Tl₂CdPbS₄ (P4/nbm, no. 125) | r²SCAN (remark: doubtful: the gap is so narrow that the bands may be inverted) | reciprocal of the direction-averaged inverse hole effective mass: 0.578 m_e
Cu2ZnSiSe2Te2 (C2) | GGA-PBEsol | formation energy per atom: -0.3 eV/atom
Au3Ni5 (I-4m2), no spin | BLYP | D(E) averaged from about 0.4 eV below to about 0.4 eV above EF: 1.950 states/eV per atom
Pd4Ag5 (Immm), -3% biaxial strain in the (100) plane | r²SCAN | longest Ag–X distance (X = first-shell neighbor): 2.957 Å | (100) out-of-plane strain: 3.583 %
SmCoSn (P4/nmm) | PET-OMat-S (machine-learned potential) | average volume per atom: 23 Å³/atom
Ru₃Ir (P3m1, no. 156) | PET-OMAD-S (machine-learned potential) | average volume per atom: 13 Å³/atom
Ru₄Co₄Si₃Ge (Pm, no. 6) | HSE | magnetic moment per atom: 0.6 μB per atom
SnSbSe (Pnna, no. 52), constrained to the SnAsSe lattice | r2SCAN+rVV10 | reciprocal of the direction-averaged inverse hole effective mass: 0.477 m_e
InCrFCl₂ (P4/mmm, no. 123), up-up-down spin configuration | r²SCAN | largest on-site spin moment: 3.089 μB | relative energy (ferromagnetic start = 0): 1.619 meV per Cr atom
Sr₂Cu₂TiSe₅ (C2/m, no. 12) | r²SCAN | formation energy per atom: -1.4 eV/atom
C₁₆H₁₁N₃ (P1̄, no. 2), at p = 3 GPa | M08-SO | theoretical min. direct gap: 4.509 eV
Bi2O2Se (I4/mmm), +0.75% uniaxial strain along [100] | LDA | average volume per atom: 18 Å³/atom; vs measured: unstrained Bi2O2Se (I4/mmm): volume 18.49 Å³/atom (diffraction)
WZn7 (Fm-3m) | r²SCAN | average volume per atom: 14 Å³/atom
Co2NiCu3Sn2 (Pm) | SevenNet-0 (machine-learned potential) (remark: without LO-TO splitting) | highest phonon wavenumber at q = 0 (without LO–TO splitting): 220 cm-1
ZnTiP₂O₈ (C2/m, no. 12) | GGA-PBEsol (remark: doubtful) | electron effective mass m*: 2.67 m_e
r-BN (R3m), at 6 GPa | r²SCAN (remark: doubtful) | reciprocal of the direction-averaged inverse hole effective mass: 0.897 m_e
CaCu₂As₂ (P4/nmm, no. 129) | vdW-DF3-opt2 | formation energy per atom: -0.5 eV/atom
YSO (Cm) | GGA-PBEsol | arithmetic mean of the Voigt and Reuss shear moduli: 33.80 GPa | VRH Young's modulus: 89.73 GPa | νH: 0.328 | speed of sound (longitudinal, polycrystalline): 5.574 km/s | aggregate shear-wave velocity VS: 2.822 km/s
BaAl₂Ga₂O₇ (P6₃/m, no. 176), at p = 3 GPa | r2SCAN+rVV10+SOC | reciprocal of the direction-averaged inverse hole effective mass: 2.202 m_e
dimorphite (tetraarsenic trisulfide) | HSE06+D3 | cell length a: 9.353 Å | lattice parameter b: 8.149 Å | nearest-neighbor distance averaged over all atoms: 2.214 Å | shortest S–neighbor distance in the first coordination shell: 2.209 Å | longest S–X distance (X = first-shell neighbor): 2.235 Å; vs measured: a = 11.21, b = 9.9, c = 6.58 Å (diffraction, on the paper's own axes)
MgHgZn₂Te₄ (Amm2, no. 38) | PET-MAD-S 1.6 (machine-learned potential) | arithmetic mean of the Voigt and Reuss shear moduli: 18.37 GPa | VRH Young's modulus: 48.11 GPa | νH: 0.309 | speed of sound (longitudinal, polycrystalline): 3.409 km/s | aggregate shear-wave velocity VS: 1.792 km/s | Debye temperature from elastic constants: 189.1 K
MgGa2Se2S2 (C2) | DD-r2SCANH | theoretical band gap: 3.1 eV
PtIrGeSi (Pm) | rev-vdW-DF2 | average volume per atom: 16 Å³/atom
C₂HgN₂ (I4̄2d, no. 122), at p = 4 GPa | HSE06+D3 | relative change in volume ΔV/V0: -18.06 %
InYGa (P6̄2m, no. 189) | PET-MAD-S 1.6 (machine-learned potential) | average volume per atom: 23 Å³/atom
Ruddlesden-Popper dibarium stannate (I4/mmm, no. 139), [110]–[001] shear strain: +3% | HSE | nearest-neighbor distance averaged over all atoms: 2.230 Å | shortest Sn–neighbor distance in the first coordination shell: 2.060 Å | longest Sn–X distance (X = first-shell neighbor): 2.078 Å
Ti₄CuNi (P4/mmm, no. 123) | HSE | compression modulus: 142 GPa
C₁₇H₁₀N₅O₈Se₄ (P1̄, no. 2), constrained to the C₁₇H₁₀N₅O₈S₄ lattice | mTASK | theoretical band gap: 0.9 eV
PbRh2S6 (P-31m) | r2SCAN-L | D(E) averaged from about 0.2 eV below to about 0.2 eV above EF: 0.541 states/eV per atom
ScGaMgO4 (R3m) | GGA-PBEsol | crystal density: 4.282 g/cm^3 | nearest-neighbor distance averaged over all atoms: 1.971 Å | cell length a: 3.299 Å | c: 25.05 Å | average nearest-neighbor distance at the 6-coordinate Sc site: 2.148 Å
CaMnF₆ (R3̄, no. 148) | revPBE0 (remark: doubtful: it relaxed to a cell whose proportions differ from the given one's by over 8%) | theoretical band gap: 6.2 eV
PbCdSe₂ (I4̄2d, no. 122) | SOGGA (remark: doubtful: the cell is unstable against strain in DFT) | elastic stiffness constant C11: 51.28 GPa | elastic stiffness constant C12: 42.54 GPa | elastic stiffness constant C13: 39.90 GPa | elastic stiffness constant C33: 39.32 GPa | elastic stiffness constant C44: -0.79 GPa